Al3 Ga5 Te8 [P3m1], in the Ga5Al3Se8 lattice by PBE+D3(BJ) -> mean nearest-neighbour (NN) spacing 2.480 Å, ⟨dNN⟩ (Te site, 3-fold coordination) 2.576 Å
As1 Ga2 P4 Sb3 [R3m] by DFT (PBE) -> density of states N(E) averaged over approximately EF ± 0.2 eV 0.171 states/eV per atom
Ce3Tl [Pm-3m] by r2SCAN meta-GGA (remark: doubtful: it includes the strain energy of another functional's geometry) -> ΔEf -0.2 eV atom⁻¹
hcp Ge [P63/mmc] by DFT-LDA (remark: doubtful) -> average electron speed at the Fermi level 14.56 10⁵ m/s, relative energy vs. the Pm-3m polymorph 89.72 meV/atom
RuMoN [P4/nmm] by MACE-MPA-0 (machine-learned potential) (remark: doubtful: it relaxed to a cell whose proportions differ from the given one's by over 8%) -> mean atomic volume 12 Å³ per atom
Mg1 O3 Si1 [C2/m], under biaxial strain of +3% in the (100) plane, other dimensions fixed by MACE-MPA-0 (machine-learned potential) (remark: without LO-TO splitting) -> highest Γ-point phonon frequency 949 1/cm [measured: unstrained Mg1 O3 Si1 (R-3): highest zone-centre phonon 802 cm⁻¹ (powder, 293 K, Raman spectroscopy)]
Sr2ZrSnO6 [I4/m], +2% biaxial strain in the (110) plane by DFT (PBEsol) -> ΔE vs. the undeformed cell 11.35 meV/atom, mean in-plane normal stress in the tension-positive convention 6.588 GPa
Cs1 O4 V1 Zn1 [Pna21] by PBE+U -> maximum local spin moment 0.000 Bohr magnetons
RbTe2Se6 [R-3m], at 3 GPa by DFT (PBEsol) -> density of states N(E) averaged over approximately EF ± 0.4 eV 0.499 states/eV per atom
Cd1 Hg1 S4 Zn2 [P3m1], under biaxial strain of +2.4% in the (0001) plane, other dimensions fixed by PBEsol0 -> calculated VBM–CBM gap 2.1 eV
Cd2 Cl3 I5 Mg2, two-dimensional crystal, ε_biax = +1% in plane by DFT (PBE) -> ionization potential (IP) 6.2 eV
Cu1 P1 S2 [Amm2] by PBE+D3 -> density of states N(E) averaged over approximately EF ± 0.2 eV 0.318 states/eV per atom, average electron speed at the Fermi level 5.052 10⁵ m/s
Al3 Co1 Pt4 [P3m1] by PET-OMat-S (machine-learned potential) -> compression modulus 170 GPa
zinc-blende ZnTe by r2SCAN meta-GGA -> mean atomic volume 29 Å³ per atom [measured: volume 28.22 Å³/atom (diffraction)]
C1 N3 Nb2 Ta2 [P4/mmm], 2 GPa by r2SCAN meta-GGA -> density of states N(E) averaged over approximately EF ± 0.2 eV 0.451 states/eV per atom
PdNiSi [P-62m], -1% biaxial strain in the (11-20) plane by rVV10 -> density of states N(E) averaged over approximately EF ± 0.2 eV 0.237 states/eV per atom
Bi2 Mg2 Sr1 [P-3m1], +2.4% [11-20] uniaxial strain by DFT-LDA -> mean atomic volume 31 Å³ per atom
rutile-type CaBr2, 2 GPa by GLLB-SC -> harmonic mean of the directional hole effective masses 1.726 m₀
Nb1 Re1 S8 V1 W1 [Pmm2] by DFT-LDA -> density of states N(E) averaged over approximately EF ± 0.4 eV 0.512 states/eV per atom
Cr1 N2 Ti1 [P63/mmc] by DFT (PBE) -> total magnetic moment per atom 0.5 Bohr magnetons per atom
Ta3Ag [Pm-3m] by DFT (PBE) -> density of states N(E) averaged over approximately EF ± 0.2 eV 1.207 states/eV per atom, average electron speed at the Fermi level 3.577 10⁵ m/s
Ni1 O1, two-dimensional crystal, in the SnO lattice by DFT (PBE) -> density of states N(E) averaged over approximately EF ± 0.4 eV 0.869 states/eV per atom, degree of spin polarisation around EF -48.01 %, maximum local spin moment 0.926 Bohr magnetons
Al2 Ga1 In3 Se6, two-dimensional crystal by r2SCAN meta-GGA (remark: doubtful) -> electron affinity 4.4 eV
C1 Cr2 N1 [P4/mmm], 8 GPa by DFT-LDA -> total magnetic moment per atom 0.5 Bohr magnetons per atom
Mo1 Ti1 [Cmmm] by DFT (PBEsol) -> mean atomic volume 15 Å³ per atom
Zn2NI [P3m1] by PBE+rVV10L -> mean atomic volume 20 Å³ per atom
Ru2 Si3 W1 Zr3 [Amm2], under biaxial strain of +1.5% in the (100) plane, other dimensions fixed by DFT (PBEsol) -> density of states N(E) averaged over approximately EF ± 0.2 eV 0.375 states/eV per atom, ΔE vs. the undeformed cell 9.944 meV/atom, mean in-plane normal stress in the tension-positive convention 6.697 GPa
Na2In2GeS6 [Cc], +1.6% uniaxial strain along [001] by PET-MAD-S 1.6 (machine-learned potential) -> mean atomic volume 26 Å³ per atom [measured: unstrained Na2In2GeS6 (Cc): volume 25.07 Å³/atom (293 K, diffraction)]
B6 La1 [Pm-3m], 2 GPa by DFT (PBEsol) -> mean atomic volume 10 Å³ per atom [measured: B6 La1 (Pm-3m) at ambient pressure: volume 10.26 Å³/atom (diffraction)]
Al3PAsSb [P3m1], -1% uniaxial strain along [11-20] by DFT (PBE) -> mean ε_trans 0.236 %
B2 Hf1 Zr1 [Pmc21] by PET-MAD-S 1.6 (machine-learned potential) -> lowest optical phonon frequency at Γ (imaginary shown as negative) 122.3 1/cm
Cd2 Mg2 Se1 Te3 [Fmm2] by PET-OMAD-S (machine-learned potential) -> mean atomic volume 32 Å³ per atom